Computed values

formula	symmetry	system	functional	remark	result	lab value
O₄ScY	Cm, monoclinic	-	rSCAN	-	hole eff. mass (directional harmonic avg.) 1.946 m₀	-
Mg₃S₂Se	R3m, rhombohedral	-	HSE06	-	atomic volume 24 Å³/atom	-
C34H44	P-1	at 0.5 GPa	r2SCAN+D3(BJ)	doubtful: the cell isn't fully relaxed	electron band mass 4.03 m₀	-
CO₂	P4₂/mnm, tetragonal	at a pressure of 4 GPa	HSE06+D3	-	bulk modulus K 29 GPa	CO2 (I, Pa-3): bulk modulus = 6 GPa (high-pressure phase, zero-pressure value)
RuTa₅	C2/m, monoclinic	(001)-plane biaxial strain: -1%	PBEsol	-	atomic volume 17 Å³/atom	-
KLiPRb	P6₃mc, hexagonal	-	HSE06	-	ΔEf -0.3 eV atom⁻¹	-
PSi₂Te₃Y₆	C2/m, monoclinic	(001)-plane biaxial strain: +2%	r2SCAN	-	unit cell dimension a 19.00 Å; b-axis lattice constant 4.285 Å; lattice parameter c 8.481 Å; density 5.014 g/cc; average nearest-neighbor distance ⟨dNN⟩ 2.946 Å; shortest Si–X distance (X in the first shell) 2.864 Å	-
C6H6In2F2O4	P-1	at 0.5 GPa	LDA	-	calculated minimum direct band gap 3.181 eV	-
Ag2AuGa4	C2/m	-	PBEsol	-	θD from the mean sound velocity 161.1 K	-
Cs₃PbSb₃	Cm, monoclinic	-	LAK	-	average DOS within approximately ±0.2 eV of the Fermi level 0.080 states/eV per atom	-
Hf₂Se₄Te₂V	C2/m, monoclinic	-	LDA	-	magnetic moment 0.2 μB/atom	-
CoGa₅Sc	P4/mmm, tetragonal	-	HISS	-	average DOS within approximately ±0.2 eV of the Fermi level 0.217 states/eV per atom	-
Ru2PtGa3	P4/mmm	-	MS-PBEl	-	average DOS within approximately ±0.2 eV of the Fermi level 0.418 states/eV per atom	-
AgCuCdSiS4	I-4	-	GW (G₀W₀@HSE06)	-	calculated minimum direct band gap 2.122 eV	-
Mg5Zn3S8	Pm	-	PET-OMAD-S (machine-learned potential)	-	ΔEf -1.2 eV atom⁻¹	-
Sn₃Ti₂	Fdd2, orthorhombic	-	PET-OMat-S (machine-learned potential)	-	ΔEf -0.2 eV atom⁻¹	-
Ag₃Sr	Pmmn, orthorhombic	-	optB88-vdW	-	average DOS within approximately ±0.2 eV of the Fermi level 0.374 states/eV per atom	-
Ti	Fm3̄m, cubic	-	CHGNet 0.3.0 (machine-learned potential)	-	polycrystalline longitudinal sound velocity 4.481 km/s; isotropic aggregate VS 1.152 km/s; θD from the mean sound velocity 151.0 K	Ti (P63/mmc): longitudinal speed of sound = 6100 m/s (298 K), transverse speed of sound = 3.12 km/s (commercially pure); Ti (hcp, P63/mmc): Debye temperature = 425 K (calorimetric, low-temperature limit, critically evaluated)
C₁₄H₈O₂	P2₁/c, monoclinic	-	HSE06+D3(BJ)	-	atomic volume 10 Å³/atom	volume = 9.87 Å³/atom (diffraction)
Cs2FeBrF6	I4/mmm	spins alternating (001) planes	PBEsol	-	magnetic moment 0.0 μB/atom	-
AlN₈ScY₆	P2/m, monoclinic	-	SOGGA11-X	-	strong-absorption edge at α = 10 × 10⁴ cm⁻¹ 3.555 eV; reflectance at 589 nm 19.82 %; index of refraction at 589 nm 2.605; imaginary refractive index (589 nm) 0.000; index of refraction at 193 nm 2.422; imaginary refractive index (193 nm) 1.024	-
alpha′-Ag3In	Pm-3m	+2.4% uniaxial strain along [110]	r2SCAN	-	calculated bandgap 0.0 eV	-
MoSTe	P6₃mc, hexagonal	-	rev-vdW-DF2	-	atomic volume 21 Å³/atom	-
Pd8Pb2Bi	C2/m	-	PBEsol	-	ΔEf -0.2 eV atom⁻¹	-
As₃Nb₄P₃Ta₂	Cm, monoclinic	-	PET-OMAD-S (machine-learned potential)	-	modulus of rigidity (Hill average) 89.88 GPa; E_VRH 230.1 GPa; polycrystalline Poisson's ratio ν (Hill average) 0.280; polycrystalline longitudinal sound velocity 5.750 km/s; isotropic aggregate VS 3.178 km/s; θD from the mean sound velocity 415.4 K	-
CoIr₃La₁₈Ni₂	P1̄, triclinic	at a pressure of 6 GPa	PBEsol	-	average DOS within approximately ±0.4 eV of the Fermi level 1.053 states/eV per atom	-
HfTe₆TiV	P3m1, trigonal	-	PBEsol+SOC	-	average DOS within approximately ±0.2 eV of the Fermi level 0.586 states/eV per atom; maximum local spin moment 1.423 Bohr magnetons; maximum magnitude of the site-projected orbital moment 0.032 Bohr magnetons	-
In5PSb4	Cmmm	-	HSE06	-	calculated bandgap 0.0 eV	-
gamma-Li₃O₄P	-	-	r2SCAN	-	maximum first-shell O–neighbour separation r_max 1.547 Å	-
B₃N₄Sc	P4̄3m, cubic	-	PBEsol	-	calculated minimum direct band gap 3.475 eV	-
Ba₄Ge₃Si	Cm, monoclinic	-	r2SCAN	-	Ba-site bond length averaged over the 15 nearest neighbours 3.865 Å	-
Br₆Pb₂Sr	R3̄m, rhombohedral	lattice fixed to that of CaPb₂Br₆	r2SCAN+rVV10	-	electron band mass 0.43 m₀	-